DFT results

DFT (PBEsol) run on Ta2TiSi3C6 (space group P3m1), +1% biaxial strain in the (11-20) plane finished: strain energy = 3.039 meV atom⁻¹, direction-averaged in-plane stress σ_ip (positive for tension) = 4.057 GPa
MS-B86bl run on ZrSiS4 (space group I41/amd), at 4 GPa finished: volume = 20.6 Å³ per atom
Stillinger-Weber (force field) run on 4H-zinc(II) sulfide, +2% uniaxial strain parallel to [0001] finished: volume = 19.9 Å³ per atom [measured: unstrained ZnS (4-layer polytype, P63mc): volume 19.81 Å³/atom (diffraction)]
DFT (PBEsol) run on Fe2CoNi5 (space group Pmmm) finished: D(E) averaged from about 0.2 eV below to about 0.2 eV above E_F = 0.667 states/eV per atom, spin polarization near the Fermi level = -54.31 %, largest single-site spin moment (m_max) = 2.757 Bohr magnetons